Simulation summary

Crystal; Symmetry; Theory; Computed smallest direct gap [eV]; experiment
monoclinic Ca3V2O8 (calcium orthovanadate); C2/m; HSE06; 5.25; Ca3V2O8 (R3c): optical gap 3.55 eV (powder, UV-vis diffuse reflectance onset)
hexagonal CuBiTe2; P63mc; HSE06; 1.02; -
monoclinic SnLi2Se3; Cc; HSE06; 2.20; -
monoclinic Mo2ZnO7; P21; r²SCAN; 3.90; -
rhombohedral PbCaCl6; R-3; r²SCAN+rVV10; 1.88; -
tetragonal Ga2Sr3O5Se; P4/mmm; HSE06; 1.76; -
CuScS2; P3m1; HSE06; 2.67; smallest direct gap 2.3 eV (optical absorption)
α-germanium telluride; -; HSE06; 1.09; -